First-principles data

GGA-PBE predicts that Hf3ZrO8 (space group I-42m) (+2.4% biaxial strain in the (100) plane) has an average volume per atom of 11.8 Å^3/atom.

Tersoff (force field) gives ordered Ge0.3125Si0.6875 (space group No. 6) an average volume per atom of 20.8 Å^3/atom.

PET-OMAD-S (machine-learned potential) predicts that ordered Ta0.5Nb0.5N (space group No. 187) has an average volume per atom of 10.7 Å^3/atom.

GGA-PBEsol predicts that B1 PbSe (+2% biaxial strain in the (001) plane) has an average volume per atom of 30.1 Å^3/atom. As measured, unstrained PbSe (Fm-3m) has a volume of 28.67 Å³/atom (298 K, diffraction).

GGA-PBEsol predicts that Sc4YN5 (space group No. 71) (+0.8% biaxial strain in the (001) plane) has an average volume per atom of 12.0 Å^3/atom.

r²SCAN+D3(BJ) gives ZnSnO2 (space group P4mm) (at 2 GPa) an average volume per atom of 15.6 Å^3/atom.

GGA-PBEsol predicts that AlIn2As2Sb (space group No. 156) (at 4 GPa) has an average volume per atom of 26.6 Å^3/atom.

PET-MAD-S 1.6 (machine-learned potential) gives TiZr3Hf2N6 (space group No. 8) (+1.5% biaxial strain in the (001) plane) an average volume per atom of 11.8 Å^3/atom.

GGA-PBEsol gives ordered PbZr0.5Ti0.5O3 (space group No. 123) an average volume per atom of 13.1 Å^3/atom.

r²SCAN predicts that ordered Tl3Si0.5Ge0.5F7 (space group No. 65) (+1.2% biaxial strain in the (100) plane) has an average volume per atom of 17.0 Å^3/atom.

r²SCAN gives rhombohedral perovskite NbKO3 an average volume per atom of 13.0 Å^3/atom. In the lab, NbKO3 (P4mm) shows a volume of 12.98 Å³/atom (diffraction).

GGA-PBE predicts that CuPd3 (space group No. 47) has an average volume per atom of 14.6 Å^3/atom.

WC gives rhombohedral Sb (space group R-3m) (+0.75% biaxial strain in the (0001) plane) an average volume per atom of 30.6 Å^3/atom. In the lab, unstrained Sb (R-3m) shows a volume of 29.99 Å³/atom (78 K, diffraction).

MACE-MPA-0 (machine-learned potential) gives Cu2AgPt (space group No. 3) an average volume per atom of 14.5 Å^3/atom.

AM05 predicts that delta′-NbN (space group No. 194) has an average volume per atom of 10.6 Å^3/atom. When NbN (P63/mmc) is measured, the volume is 10.55 Å³/atom (diffraction).

GGA-PBE predicts that AuTe2I (space group No. 51) (-1% biaxial strain in the (001) plane) has an average volume per atom of 32.2 Å^3/atom. As measured, unstrained AuTe2I (Pmma) has a volume of 30.24 Å³/atom (diffraction).

PET-MAD-S 1.6 (machine-learned potential) gives CoAgZn2 (space group P4/mmm) (-0.5% biaxial strain in the (001) plane) an average volume per atom of 13.4 Å^3/atom.

PBE+U gives Mn2YLa3O8 (space group No. 99) an average volume per atom of 14.7 Å^3/atom.

GGA-PBE gives Hg2Ca3 (space group No. 127) an average volume per atom of 30.9 Å^3/atom.

MACE-MPA-0 (machine-learned potential) gives LaInO3 (space group R-3c) (+2% uniaxial strain along [0001]) an average volume per atom of 14.6 Å^3/atom. In experiments on unstrained LaInO3 (Pnma), the volume is 13.97 Å³/atom (295 K, diffraction).

PET-OMat-S (machine-learned potential) gives W2Zr2C3 (space group No. 160) (+1% biaxial strain in the (0001) plane) an average volume per atom of 13.0 Å^3/atom.

GGA-PBEsol gives Mn4C2AsCl (space group P-6m2) an average volume per atom of 11.2 Å^3/atom.

DFT-LDA gives CuBr2 (space group No. 12) (at 3 GPa) an average volume per atom of 20.7 Å^3/atom. In experiments on CuBr2 (C2/m) at ambient pressure, the volume is 25.58 Å³/atom (293 K, diffraction).

PBEsol+U predicts that Cu2SiO4 (space group No. 121) (remark: not the ground state) has an average volume per atom of 11.3 Å^3/atom.